Calculated properties

According to HSE06 hybrid DFT, the neutral point defect P_N in Al8NP7 in P-4m2, no. 115 (64-atom simulation cell) has a theoretical widest gap near the Fermi level of 1.789 eV and a theoretical gap between filled and empty levels of 1.789 eV.

At the HSE06 hybrid DFT level, the point defect S_As in Ca2Ba2As2O in I4/mmm, no. 139 (1-in-10 replacement) shows a theoretical widest gap near the Fermi level of 1.090 eV and a theoretical gap between filled and empty levels of 0.000 eV.

Measurements on undoped YNbO4 (monoclinic fergusonite, C2/c) find a band gap of 4.55 eV (powder, UV-vis diffuse reflectance). At the r²SCAN0 level, C substituting for O (4-fold site) in fergusonite YNbO4 in C2/c (1 in 16) shows a theoretical widest gap near the Fermi level of 3.392 eV, a theoretical gap between filled and empty levels of 3.392 eV, a net spin moment of the cell of 2 μB and a largest spin moment on one atom of 1.112 μB.

At the r²SCAN0 level, the neutral point defect Va_O (site 2 of 8) in NbTaAl2O8 in Cm, no. 8 (36-atom simulation cell) (remark: doubtful) shows a theoretical widest gap near the Fermi level of 3.264 eV.

According to PBEsol+U, the point defect Ru_Fe in Al2FeLiO6 in C2/m, no. 12 (1-in-5 replacement) (remark: not the ground state) has a theoretical widest gap near the Fermi level of 0.774 eV and a theoretical gap between filled and empty levels of 0.774 eV.

At the vdW-DF-C09 level, the point defect Se_O in HgRb2O2 in I4/mmm, no. 139 (1-in-18 replacement) shows a theoretical widest gap near the Fermi level of 2.024 eV and a theoretical gap between filled and empty levels of 2.024 eV.

According to HSE06 hybrid DFT, the point defect Ga_Zn (site 2 of 3) in Zn3Cd3Se5Te in P3m1, no. 156 (1-in-12 replacement) (remark: doubtful) has a theoretical widest gap near the Fermi level of 0.602 eV, a net spin moment of the cell of 0.000 μB and a largest spin moment on one atom of 0.000 μB.

At the DD-RSH-CAM level, the point defect N_O (next to 1 Cd and 3 Zn) in Zn5CdO6 in C222, no. 21 (1-in-12 replacement) shows a theoretical widest gap near the Fermi level of 2.515 eV, a theoretical gap between filled and empty levels of 2.515 eV, a net spin moment of the cell of 1 μB and a largest spin moment on one atom of 0.655 μB.

According to HSE12, the point defect Zn_Ga (next to 1 In, 2 S and 1 Se) in a sheet of Ga3In3SSe5 (1-in-9 replacement) has a theoretical widest gap near the Fermi level of 1.464 eV, a theoretical gap between filled and empty levels of 1.093 eV, a net spin moment of the cell of 1 μB and a largest spin moment on one atom of 0.211 μB.

According to r²SCAN+rVV10, the neutral point defect Va_In (site 3 of 3) in Al2In3P4Sb in Cm, no. 8 (30-atom simulation cell) (remark: doubtful) has a theoretical widest gap near the Fermi level of 0.739 eV.

According to DD-RSH-CAM, the point defect Ta_Sb in double perovskite InBa2SbO6 (1-in-4 replacement) has a theoretical widest gap near the Fermi level of 4.311 eV and a theoretical gap between filled and empty levels of 4.311 eV.

According to HSE06 hybrid DFT, Pb substituting for In (site 3 of 3) in In3Al5N8 in Cm (1 in 9) has a theoretical widest gap near the Fermi level of 2.289 eV and a theoretical gap between filled and empty levels of 0.000 eV.

According to HSE06 hybrid DFT, the point defect Pb_Tl in TlYNa2Br6 in R3, no. 146 (1-in-4 replacement) has a theoretical widest gap near the Fermi level of 2.870 eV, a theoretical gap between filled and empty levels of 1.778 eV, a net spin moment of the cell of 1 μB and a largest spin moment on one atom of 0.418 μB.

At the M11 level, the point defect N_S (site 4 of 4) in CrCsP2S7 in C2, no. 5 (1-in-28 replacement) shows a theoretical widest gap near the Fermi level of 6.557 eV, a theoretical gap between filled and empty levels of 6.557 eV, a net spin moment of the cell of 11 μB and a largest spin moment on one atom of 3.124 μB.

At the HSE06 hybrid DFT level, the point defect Ga_Hg in HgNiF6 in R-3, no. 148 (1-in-4 replacement) shows a theoretical widest gap near the Fermi level of 1.456 eV, a theoretical gap between filled and empty levels of 0.000 eV, a net spin moment of the cell of 1 μB and a largest spin moment on one atom of 0.510 μB.

According to HSE06 hybrid DFT, Cd8S5SeTe2 in Pmm2, no. 25 has a theoretical widest gap near the Fermi level of 1.395 eV and a theoretical gap between filled and empty levels of 1.395 eV.

According to r²SCAN+D3(BJ), ZnCd2MgO4 in C2/m, no. 12 has a theoretical widest gap near the Fermi level of 1.219 eV and a theoretical gap between filled and empty levels of 1.219 eV.

At the HSE06 hybrid DFT level, the neutral point defect Va_Cs (next to 2 As, 4 Ca, 4 Cs and 4 P) in Ca2Cs2PAs in P4mm, no. 99 (48-atom simulation cell) shows a theoretical widest gap near the Fermi level of 2.151 eV, a net spin moment of the cell of 1 μB and a largest spin moment on one atom of 0.123 μB.

At the HSE06 hybrid DFT level, the point defect Sb_Cd in ZnCdMg2S4 in I-42m, no. 121 (1-in-5 replacement) shows a theoretical widest gap near the Fermi level of 1.185 eV, a theoretical gap between filled and empty levels of 1.144 eV, a net spin moment of the cell of 1 μB and a largest spin moment on one atom of 0.321 μB.

At the HSE06+D3(BJ) level, SnHf2S4Se2 in Cm, no. 8 shows a theoretical widest gap near the Fermi level of 1.388 eV and a theoretical gap between filled and empty levels of 1.388 eV.

At the r2SCAN meta-GGA level, Sr substituting for Ba (7-fold site) in Ba2MgAs2 in Cmc21 (1 in 12) shows a theoretical widest gap near the Fermi level of 1.230 eV and a theoretical gap between filled and empty levels of 1.230 eV.

According to DFT (PBEsol), the point defect As_Li (site 1 of 3) in TaLi7O6 in R3, no. 146 (1-in-14 replacement) has a theoretical widest gap near the Fermi level of 1.904 eV and a theoretical gap between filled and empty levels of 1.904 eV.

At the DD-RSH-CAM level, Pb substituting for Au in RbKAuSb in Amm2 (1 in 8) shows a theoretical widest gap near the Fermi level of 0.998 eV, a theoretical gap between filled and empty levels of 0.998 eV, a net spin moment of the cell of 1 μB and a largest spin moment on one atom of 0.216 μB.

According to HISS, BiTa3K4O12 in Im-3m, no. 229 has a theoretical widest gap near the Fermi level of 3.101 eV and a theoretical gap between filled and empty levels of 3.101 eV.